Calculated properties

monoclinic Ga3Al2SiSb4 [C2]; r2SCAN, at 300 K with vibrations; vibrationally corrected r²SCAN volume at room temperature 27.80 Å³ per atom
tetragonal RbNbMoO6 [P41]; r2SCAN, at 300 K with vibrations; vibrationally corrected r²SCAN volume at room temperature 15.98 Å³ per atom
ThSe2 [Fm-3m]; r2SCAN, at 300 K with vibrations; vibrationally corrected r²SCAN volume at room temperature 28.73 Å³ per atom; vs measured: ThSe2 (Pnma): volume = 25.41 Å³/atom (diffraction)
bromellite (beryllium oxide); r2SCAN, at 300 K with vibrations; vibrationally corrected r²SCAN volume at room temperature 6.96 Å³ per atom; vs measured: volume = 6.90 Å³/atom (diffraction)
tetragonal PrNi2As2 [I4/mmm]; r2SCAN, at 300 K with vibrations; vibrationally corrected r²SCAN volume at room temperature 17.01 Å³ per atom
cubic TiWRe2 [Fm-3m]; r2SCAN, at 300 K with vibrations; vibrationally corrected r²SCAN volume at room temperature 15.20 Å³ per atom
NpS2 [Fm-3m]; r2SCAN, at 300 K with vibrations; vibrationally corrected r²SCAN volume at room temperature 23.06 Å³ per atom
orthorhombic Na3Tb(BO3)2 [P212121]; r2SCAN, at 300 K with vibrations; vibrationally corrected r²SCAN volume at room temperature 12.49 Å³ per atom